With PBEsol+D3(BJ), we obtain for cubic Mg6PbO8 (Fm-3m) a volume of 10.4 Å³ per atom.
Calculations on fluorite-type AuIn2 ((110) in-plane biaxial strain of +1%) with MACE-MPA-0 (machine-learned potential) yield a volume of 25.2 Å³ per atom. Measurements on unstrained AuIn2 (Fm-3m) find a volume of 22.91 Å³/atom (diffraction).
With r2SCAN, we obtain for tetragonal Sc2InAlN4 (P4mm) ((001) in-plane biaxial strain of +2.25%) a volume of 11.4 Å³ per atom.
Calculations on hexagonal MoNiGa (P-62m) with r2SCAN yield a volume of 13.3 Å³ per atom.
Calculations on Al3PAs2 (I-4m2) (at 2 GPa) with PBEsol+D3(BJ) yield a volume of 21.1 Å³ per atom.
With MACE-MPA-0 (machine-learned potential), we obtain for Ta3NbAs4Se4 (Pm) (remark: doubtful: it relaxed to a cell whose proportions differ from the given one's by over 8%) a volume of 19.2 Å³ per atom.
With optB88-vdW, we obtain for tetragonal Sc2PN (P4/mmm) a volume of 15.2 Å³ per atom.
Calculations on WPtNi (I4mm) with MACE-MPA-0 (machine-learned potential) yield a volume of 14.1 Å³ per atom.